First-principles data

[LDA] cubic elemental silver (Ag) [No. 225]: volume = 16.0 Å³ per atom [expt.: volume = 17.05 Å³/atom (293 K, diffraction)]
[PBEsol] Zr3GeO8 [I-42m]: volume = 10.9 Å³ per atom [expt.: volume = 10.91 Å³/atom (diffraction)]
[PW91] rhombohedral Hf2TaNbV8 [No. 160]: volume = 15.8 Å³ per atom
[SevenNet-l3i5 (machine-learned potential)] cubic Ag4SO [No. 215]: volume = 22.5 Å³ per atom